Computed values

r2SCAN+rVV10 predicts that La2Se2S (Pnma) has an energy of formation of -2.39 eV per atom.
DFT (r2SCAN) predicts that In2SiF6 (C2/m) has an energy of formation of -2.75 eV per atom.
DFT (r2SCAN) predicts that copper(I) hexafluoroantimonate (R-3) has an energy of formation of -2.18 eV per atom.
DFT (r2SCAN) gives TiRhZn (P-3m1) an energy of formation of -0.64 eV per atom.
DFT (r2SCAN) predicts that W2NiP4 (R-3m) has an energy of formation of -0.44 eV per atom.
DFT (r2SCAN) predicts that YMnFeSi2 (I-4m2) has an energy of formation of -0.61 eV per atom.
r2SCAN+rVV10 gives Li2ZnSiTeSe3 (Pmn2_1) an energy of formation of -0.85 eV per atom.
DFT (r2SCAN) predicts that NiIrP6 (Pn-3) has an energy of formation of -0.50 eV per atom.
DFT (r2SCAN) predicts that MgBeF4 (I41/amd) has an energy of formation of -3.63 eV per atom.
r2SCANh gives W8Sb16O47Se (P1) an energy of formation of -1.75 eV per atom.
hybrid DFT (HSE06) gives cubic europium(II) fluoride an energy of formation of -3.97 eV per atom. When it is measured, the formation enthalpy is -1188 kJ/mol, or -4.105 eV/atom (298 K, Knudsen effusion with gas dissociation energy).
DFT (r2SCAN) gives ScIrH6 (R-3m) an energy of formation of -0.34 eV per atom.
r2SCAN+rVV10 gives IrInSn (F-43m) an energy of formation of -0.29 eV per atom.
DFT (r2SCAN) predicts that HfTaFeCoAs2 (Pmn2_1) has an energy of formation of -0.58 eV per atom.
r2SCAN+rVV10 predicts that Bi3Sb2Te2 (C2/m) has an energy of formation of -0.04 eV per atom.
r2SCAN+rVV10 predicts that TlSi6 (P-3m1) has an energy of formation of 0.09 eV per atom.